Computed values

| compound | space group | system | expt. | functional | remark | ΔH$_f$ [eV per atom] |
|---|---|---|---|---|---|---|
| Ta4Nb3C7 | R3m | - | - | vdW-DF-C09 | doubtful: it includes the strain energy of another functional's geometry | -0.73 |
| LaYAl2O6 | Fm-3m | - | - | DFT-PBEsol | - | -3.39 |
| orthorhombic HfSnGe$_2$O$_8$ | Cmm2 | - | - | DFT-PBE | doubtful: it includes the strain energy of another functional's geometry | -1.99 |
| orthorhombic NbNCl | Pmn2$_1$ | - | - | DFT-PBEsol | - | -1.07 |
| tetragonal Cs$_2$AuAsCl$_6$ | P4/mmm | - | - | DFT-PBEsol | - | -1.16 |
| Bi$_2$As$_4$Se$_6$Te$_3$ | - | nanosheet | - | DFT (LDA) | doubtful: it includes the strain energy of another functional's geometry | -0.04 |
| monoclinic indium gallium aluminum nitride InGaAlN$_3$ | Cm | - | - | PET-OMat-S+D3(BJ) (machine-learned potential) | - | -0.71 |
| ScInO3 | C2/m | - | - | SevenNet-0 (machine-learned potential) | - | -2.53 |
| Ga2AlPSb2 | Imm2 | - | - | rSCAN | doubtful: it includes the strain energy of another functional's geometry | -0.31 |
| LiV2O4 | P2/m | - | - | DFT-PBE | - | -2.28 |
| monoclinic ordered In$_{1.5}$Al$_{0.5}$O$_3$ | Cm | - | - | MACE-MPA-0 (machine-learned potential) | - | -1.95 |
| TiNbSi2 | Immm | - | - | PET-OMat-S (machine-learned potential) | - | -0.45 |
| In2SiS | R3m | - | - | DFT-PBEsol | doubtful: it includes the strain energy of another functional's geometry | -0.07 |
| monoclinic ordered SnMoS$_{1.5}$Te$_{2.5}$ | Pm | - | - | PBE+D3(BJ) | - | -0.30 |
| AuCu9Ga2 | P3m1 | - | - | DFT-PBE | - | 0.03 |
| hexagonal Mg$_3$Pb intermetallic | P6$_3$/mmc | - | - | DFT-PBE | doubtful: it includes the strain energy of another functional's geometry | 0.00 |
| TlInSeTe | Ima2 | - | - | DFT-PBE | doubtful: it includes the strain energy of another functional's geometry | -0.41 |
| NaLiGa2Se4 | C2221 | - | - | DFT (r2SCAN) | - | -0.99 |
| monoclinic ordered Ta$_{2.5}$Nb$_{0.5}$VC$_4$ | P2/m | - | - | DFT (LDA) | doubtful: it includes the strain energy of another functional's geometry | -0.59 |
| hexagonal Ga$_2$CO | P$\bar{6}$m2 | - | - | DFT-PBE | - | -0.34 |
| monoclinic AgIn$_4$AuSn$_4$ intermetallic | C2 | - | - | DFT-PBEsol | - | -0.07 |
| hexagonal MnRh$_3$B$_2$C$_2$ | P$\bar{6}$m2 | - | - | DFT (LDA) | - | 0.10 |
| trigonal gallium aluminum nitride GaAl$_5$N$_6$ | P3m1 | - | - | PET-MAD-S 1.6+D3(BJ) (machine-learned potential) | - | -1.53 |
| Pb2MnZnO4 | P4/mmm | - | - | vdW-DF-C09 | not the ground state; doubtful: it includes the strain energy of another functional's geometry | -1.20 |
| trigonal NbSi$_7$C$_4$Ge$_4$ | P3m1 | - | - | LAK | doubtful: it includes the strain energy of another functional's geometry | 0.31 |
| hexagonal niobium molybdenum platinum sulfide NbMo$_2$PtS$_8$ | P$\bar{6}$m2 | - | - | DFT (LDA) | - | -0.98 |
| orthorhombic gold indium zirconium oxide AuInZr$_2$O$_6$ | Pmm2 | - | - | SevenNet-0 (machine-learned potential) | - | -2.08 |
| cubic strontium lead zirconium oxide Sr$_2$PbZrO$_6$ | Fm$\bar{3}$m | - | - | DFT (LDA) | - | -2.84 |
| rhombohedral FePt intermetallic | R$\bar{3}$m | - | FePt (P4/mmm): formation enthalpy = -46 kJ/mol (high-temperature direct synthesis calorimetry) | AM05 | doubtful: it includes the strain energy of another functional's geometry | -0.09 |
| ScSbTe$_3$ | - | nanosheet | - | DFT-PBEsol | - | -0.63 |
| bilayer Ruddlesden-Popper Sr$_3$Mo$_2$O$_7$ | - | - | - | revPBE | - | -2.44 |
| indium nitride InN | - | - | formation enthalpy = -4.2 kcal/mol, or -0.0911 eV/atom (298 K) | DFT-PBE | - | 0.10 |